CdZnGe2P4 [#82] by Boltzmann equation in r2SCAN+rVV10 => share of the lattice thermal conductivity that is tunnelling between modes at 300 K by the Boltzmann equation in r2SCAN 0.39 %, ratio of the best direction's lattice thermal conductivity to the worst's at 300 K by the Boltzmann equation in r2SCAN 1.04, lattice thermal conductivity in its worst direction at 300 K by the Boltzmann equation in r2SCAN 19.62 W/(m K), mean width of the phonons, as a share of their frequency, at 300 K by the Boltzmann equation in r2SCAN 0.63 %, mean lattice thermal conductivity at 300 K by the Boltzmann equation in r2SCAN 20.10 W/(m K), mean lattice thermal conductivity in r2SCAN with dispersion forces at 300 K in grains of 50 nm 4.7 W/(m K)
BiInTe [#62] by Boltzmann equation in r2SCAN => share of the lattice thermal conductivity that is tunnelling between modes at 300 K by the Boltzmann equation in r2SCAN 1.82 %, ratio of the best direction's lattice thermal conductivity to the worst's at 300 K by the Boltzmann equation in r2SCAN 4.71, lattice thermal conductivity in its worst direction at 300 K by the Boltzmann equation in r2SCAN 0.93 W/(m K), mean width of the phonons, as a share of their frequency, at 300 K by the Boltzmann equation in r2SCAN 1.00 %, mean lattice thermal conductivity in r2SCAN at 300 K 2.3 W/(m K)
chalcopyrite MgSnAs2 by Boltzmann equation in r2SCAN => share of the lattice thermal conductivity that is tunnelling between modes at 300 K by the Boltzmann equation in r2SCAN 1.00 %, ratio of the best direction's lattice thermal conductivity to the worst's at 300 K by the Boltzmann equation in r2SCAN 1.05, lattice thermal conductivity in its worst direction at 300 K by the Boltzmann equation in r2SCAN 13.71 W/(m K), mean width of the phonons, as a share of their frequency, at 300 K by the Boltzmann equation in r2SCAN 0.70 %, mean lattice thermal conductivity at 300 K by the Boltzmann equation in r2SCAN 13.95 W/(m K)
fluorite CdF2 [Fm-3m] by Boltzmann equation in r2SCAN => share of the lattice thermal conductivity that is tunnelling between modes at 300 K by the Boltzmann equation in r2SCAN 9.15 %, ratio of the best direction's lattice thermal conductivity to the worst's at 300 K by the Boltzmann equation in r2SCAN 1.00, lattice thermal conductivity in its worst direction at 300 K by the Boltzmann equation in r2SCAN 4.46 W/(m K), mean width of the phonons, as a share of their frequency, at 300 K by the Boltzmann equation in r2SCAN 7.21 %, mean lattice thermal conductivity in r2SCAN at 300 K 4.46 W/(m K); vs measured: thermal conductivity 4.4 W/(m K) (300 K, steady-state longitudinal heat flow)
monazite-type praseodymium orthovanadate by Boltzmann equation in r2SCAN => share of the lattice thermal conductivity that is tunnelling between modes at 300 K by the Boltzmann equation in r2SCAN 17.66 %, ratio of the best direction's lattice thermal conductivity to the worst's at 300 K by the Boltzmann equation in r2SCAN 1.29, lattice thermal conductivity in its worst direction at 300 K by the Boltzmann equation in r2SCAN 2.09 W/(m K), mean width of the phonons, as a share of their frequency, at 300 K by the Boltzmann equation in r2SCAN 2.97 %, mean lattice thermal conductivity in r2SCAN at 300 K 2.39 W/(m K)
beta-Y2Si2O7 [C2/m] by Boltzmann equation in r2SCAN => share of the lattice thermal conductivity that is tunnelling between modes at 300 K by the Boltzmann equation in r2SCAN 3.52 %, ratio of the lattice thermal conductivity in r2SCAN at 300 K in the best direction to that in the worst 1.79, lattice thermal conductivity in r2SCAN at 300 K in the worst direction 6.03 W/(m K), mean width of the phonons, as a share of their frequency, in r2SCAN at 300 K 1.7 %, mean lattice thermal conductivity at 300 K by the Boltzmann equation in r2SCAN 8.35 W/(m K); vs measured: thermal conductivity 5.4 W/(m K) (295 K)
In2TiO5 (indium titanate) [#62] by Boltzmann equation in r2SCAN => share of the lattice thermal conductivity that is tunnelling between modes at 300 K by the Boltzmann equation in r2SCAN 15.29 %, ratio of the best direction's lattice thermal conductivity to the worst's at 300 K by the Boltzmann equation in r2SCAN 1.31, lattice thermal conductivity in its worst direction at 300 K by the Boltzmann equation in r2SCAN 4.49 W/(m K), mean width of the phonons, as a share of their frequency, at 300 K by the Boltzmann equation in r2SCAN 3.48 %, mean lattice thermal conductivity in r2SCAN at 300 K 5.23 W/(m K)
Y2SnSe [#141] by Boltzmann equation in r2SCAN => share of the lattice thermal conductivity that is tunnelling between modes at 300 K by the Boltzmann equation in r2SCAN 2.36 %, mean width of the phonons, as a share of their frequency, at 300 K by the Boltzmann equation in r2SCAN 0.70 %
MgB4 (magnesium tetraboride) [#62] by Boltzmann equation in r2SCAN => share of the lattice thermal conductivity that is tunnelling between modes at 300 K by the Boltzmann equation in r2SCAN 4.35 %, ratio of the best direction's lattice thermal conductivity to the worst's at 300 K by the Boltzmann equation in r2SCAN 1.68, lattice thermal conductivity in its worst direction at 300 K by the Boltzmann equation in r2SCAN 10.03 W/(m K), mean width of the phonons, as a share of their frequency, at 300 K by the Boltzmann equation in r2SCAN 1.12 %, mean lattice thermal conductivity in r2SCAN at 300 K 13.0 W/(m K)
Li4Ta3NbO12 [#146] by Boltzmann equation in r2SCAN => share of the lattice thermal conductivity that is tunnelling between modes at 300 K by the Boltzmann equation in r2SCAN 13.12 %, ratio of the lattice thermal conductivity in r2SCAN at 300 K in the best direction to that in the worst 1.21, lattice thermal conductivity in r2SCAN at 300 K in the worst direction 4.28 W/(m K), mean width of the phonons, as a share of their frequency, in r2SCAN at 300 K 2.7 %, mean lattice thermal conductivity at 300 K by the Boltzmann equation in r2SCAN 4.59 W/(m K)
CuMg2GaSe4 [I-42m] by Boltzmann equation in r2SCAN => share of the lattice thermal conductivity that is tunnelling between modes at 300 K by the Boltzmann equation in r2SCAN 2.00 %, ratio of the best direction's lattice thermal conductivity to the worst's at 300 K by the Boltzmann equation in r2SCAN 1.09, lattice thermal conductivity in its worst direction at 300 K by the Boltzmann equation in r2SCAN 5.52 W/(m K), mean width of the phonons, as a share of their frequency, at 300 K by the Boltzmann equation in r2SCAN 1.60 %, mean lattice thermal conductivity at 300 K by the Boltzmann equation in r2SCAN 5.84 W/(m K), mean lattice thermal conductivity in r2SCAN at 300 K in grains of 20 nm 1.64 W/(m K)
Sr2ZrO4 [P42/ncm] by Boltzmann equation in r2SCAN => share of the lattice thermal conductivity that is tunnelling between modes at 300 K by the Boltzmann equation in r2SCAN 32.60 %, ratio of the best direction's lattice thermal conductivity to the worst's at 300 K by the Boltzmann equation in r2SCAN 1.77, lattice thermal conductivity in its worst direction at 300 K by the Boltzmann equation in r2SCAN 1.34 W/(m K), mean width of the phonons, as a share of their frequency, at 300 K by the Boltzmann equation in r2SCAN 5.73 %, mean lattice thermal conductivity in r2SCAN at 300 K 2.02 W/(m K)